DFT results

tetragonal VFeNiB (#82)
functional: PBE
a-axis lattice constant: 8.638 Å
lattice parameter c: 4.278 Å

AlB7N6P2 (Pm), at 0.5 GPa
functional: PBE+D3(BJ)
a-axis lattice constant: 4.329 Å
unit-cell parameter b: 2.563 Å
lattice parameter c: 16.66 Å
volumetric mass density: 2.241 g/cm³
average nearest-neighbor distance: 1.592 Å
shortest Al–X distance (X in the first shell): 2.563 Å

tetragonal Mo₉CoB₆ (#87)
functional: PBE
a-axis lattice constant: 5.757 Å
lattice parameter c: 11.06 Å

rhombohedral WSiC₂ (#160)
functional: PBEsol
a-axis lattice constant: 3.089 Å
lattice parameter c: 16.75 Å
volumetric mass density: 8.489 g/cm³
average nearest-neighbor distance: 1.927 Å
shortest W–X distance (X in the first shell): 2.023 Å
distance from tungsten to the furthest atom in its first coordination sphere: 2.127 Å

Sn2Ge2SeTe3 (Cm), -0.8% uniaxial strain along [001]
functional: PBE
a-axis lattice constant: 7.738 Å
unit-cell parameter b: 4.321 Å
lattice parameter c: 14.40 Å
volumetric mass density: 5.950 g/cm³
average nearest-neighbor distance: 2.849 Å
shortest Te–X distance (X in the first shell): 2.872 Å

Cd2CrP2O9 (Cc)
functional: PBE+U
a-axis lattice constant: 13.65 Å
unit-cell parameter b: 9.015 Å
lattice parameter c: 9.092 Å
cell angle beta (conventional cell): 131.3 °

trigonal Nb₂CN (#156), +1.5% biaxial strain parallel to (0001)
functional: PBEsol
a-axis lattice constant: 3.315 Å
lattice parameter c: 5.640 Å
volumetric mass density: 6.553 g/cm³
average nearest-neighbor distance: 2.019 Å
shortest Nb–X distance (X in the first shell): 2.017 Å
distance from niobium to the furthest atom in its first coordination sphere: 2.078 Å

rhombohedral CsKH₆SnO₆ (#146), +1% biaxial strain parallel to (0001)
functional: r²SCAN
a-axis lattice constant: 7.006 Å
lattice parameter c: 12.39 Å
volumetric mass density: 3.715 g/cm³
average nearest-neighbor distance: 1.298 Å
shortest O–X distance (X in the first shell): 0.978 Å
distance from oxygen to the furthest atom in its first coordination sphere: 0.980 Å

orthorhombic HfVSi₄ (#38), P = 10 GPa
functional: PBE
a-axis lattice constant: 3.559 Å
unit-cell parameter b: 3.505 Å
lattice parameter c: 13.32 Å
volumetric mass density: 6.834 g/cm³
average nearest-neighbor distance: 2.482 Å
shortest V–X distance (X in the first shell): 2.532 Å

Zn6S5Te (Cm), +2% uniaxial strain along [100]
functional: PBE
a-axis lattice constant: 20.87 Å
unit-cell parameter b: 3.916 Å
lattice parameter c: 6.835 Å
volumetric mass density: 4.314 g/cm³
average nearest-neighbor distance: 2.386 Å
shortest Zn–X distance (X in the first shell): 2.329 Å

Ruddlesden–Popper KLaTiO₄, +2% biaxial strain parallel to (001)
functional: PBEsol
a-axis lattice constant: 3.895 Å
lattice parameter c: 13.13 Å
volumetric mass density: 4.833 g/cm³
average nearest-neighbor distance: 2.114 Å
shortest K–X distance (X in the first shell): 2.738 Å
distance from potassium to the furthest atom in its first coordination sphere: 2.764 Å
experimental value: unstrained KLaTiO4 (P4/nmm): a = 3.842, c = 13.47 Å (298 K, X-ray powder diffraction)

tetragonal MnCoPd₃Ni₃ (#115), uniaxial strain ε = -1% along [001]
functional: PBEsol
a-axis lattice constant: 3.679 Å
lattice parameter c: 7.325 Å
volumetric mass density: 10.20 g/cm³
average nearest-neighbor distance: 2.531 Å
shortest Co–X distance (X in the first shell): 2.500 Å
distance from cobalt to the furthest atom in its first coordination sphere: 2.602 Å

WP (P-6m2), +3% biaxial strain in the (0001) plane
functional: PBEsol
a-axis lattice constant: 3.309 Å
lattice parameter c: 3.131 Å
volumetric mass density: 12.01 g/cm³
average nearest-neighbor distance: 2.470 Å
shortest P–X distance (X in the first shell): 2.470 Å
distance from phosphorus to the furthest atom in its first coordination sphere: 2.470 Å
experimental value: unstrained WP (Pnma): density 12.365 g/cm³ (X-ray)

trigonal LiCoMnF₆ (#150)
functional: PBE+U
a-axis lattice constant: 8.747 Å
lattice parameter c: 4.604 Å

Hf5CuSn3 (P63/mcm), +1% biaxial strain in the (0001) plane
functional: PBEsol
a-axis lattice constant: 8.570 Å
lattice parameter c: 5.721 Å
volumetric mass density: 11.98 g/cm³
average nearest-neighbor distance: 2.797 Å
shortest Sn–X distance (X in the first shell): 2.933 Å
distance from tin to the furthest atom in its first coordination sphere: 3.614 Å
experimental value: unstrained Hf5CuSn3 (P63/mcm): a = 8.51 Å (X-ray powder diffraction)

Cr3GaO (Pm-3m), at 5 GPa
functional: PBEsol
a-axis lattice constant: 3.760 Å
volumetric mass density: 7.553 g/cm³
average nearest-neighbor distance: 2.035 Å
shortest O–X distance (X in the first shell): 1.880 Å
distance from oxygen to the furthest atom in its first coordination sphere: 1.880 Å
relative volume change: -1.942 %

monoclinic Sb₂STe₂ (#8)
functional: r2SCAN+D3(BJ)
a-axis lattice constant: 14.84 Å
unit-cell parameter b: 4.094 Å
lattice parameter c: 10.15 Å
volumetric mass density: 5.731 g/cm³
average nearest-neighbor distance: 2.711 Å
cell angle beta (conventional cell): 94.10 °

trigonal MoReS₄ (#164)
functional: PBE+D3(BJ)
a-axis lattice constant: 3.142 Å
lattice parameter c: 23.90 Å
volumetric mass density: 6.672 g/cm³
average nearest-neighbor distance: 2.396 Å
shortest S–X distance (X in the first shell): 2.383 Å
distance from sulfur to the furthest atom in its first coordination sphere: 2.415 Å

monoclinic In₃AlGa₂S₃Se₃ (#8)
functional: r2SCAN+D3(BJ)
a-axis lattice constant: 6.559 Å
unit-cell parameter b: 11.36 Å
lattice parameter c: 8.459 Å
volumetric mass density: 4.603 g/cm³
average nearest-neighbor distance: 2.476 Å
cell angle beta (conventional cell): 105.0 °

tetragonal SiIn (#119)
functional: PBE
a-axis lattice constant: 5.389 Å
lattice parameter c: 2.981 Å
volumetric mass density: 5.482 g/cm³
average nearest-neighbor distance: 2.796 Å
minimum nearest-neighbour distance for In: 2.796 Å

hexagonal Zn₂Al₂O₅ (#194), P = 12 GPa
functional: PBEsol
a-axis lattice constant: 3.025 Å
lattice parameter c: 21.92 Å
volumetric mass density: 5.059 g/cm³
average nearest-neighbor distance: 1.878 Å
shortest O–X distance (X in the first shell): 1.747 Å
distance from oxygen to the furthest atom in its first coordination sphere: 1.966 Å

In4Se3S (R3m), at 1 GPa
functional: PBE+D3(BJ)
a-axis lattice constant: 3.994 Å
lattice parameter c: 48.04 Å
volumetric mass density: 5.467 g/cm³
average nearest-neighbor distance: 2.622 Å
shortest In–X distance (X in the first shell): 2.556 Å
distance from indium to the furthest atom in its first coordination sphere: 2.781 Å

MgZnSi2N4 (Pc), +1% biaxial strain in the (001) plane
functional: PBE
a-axis lattice constant: 5.104 Å
unit-cell parameter b: 5.345 Å
lattice parameter c: 8.144 Å
volumetric mass density: 3.867 g/cm³
average nearest-neighbor distance: 1.837 Å
shortest Zn–X distance (X in the first shell): 2.069 Å

orthorhombic Ca₃SiO (#74)
functional: r²SCAN
a-axis lattice constant: 6.636 Å
unit-cell parameter b: 9.387 Å
lattice parameter c: 6.658 Å
volumetric mass density: 2.631 g/cm³
average nearest-neighbor distance: 2.505 Å
experimental value: a = 6.67, b = 9.43, c = 6.67 Å (powder X-ray diffraction, on the paper's own axes)